Calculated properties

Task: estimate the HSE06 hybrid DFT result for AuOBr (C2/c).
Answer: calculated band gap 0.92 eV

When SrCuSeF (P4/nmm) is measured, the optical gap is 2.8 eV (at an unstated temperature, by optical transmission, on a film).
Q: What does r2SCAN meta-GGA give for SrCuSeF (P4/nmm)?
A: The calculated band gap is 1.75 eV.

Q: What does r2SCAN meta-GGA give for tetragonal cesium azide (I4/mcm)?
A: The calculated band gap is 4.65 eV.

Task: estimate the r2SCAN meta-GGA result for Ca2TlGe2 (P4/mbm).
Answer: calculated band gap 0.00 eV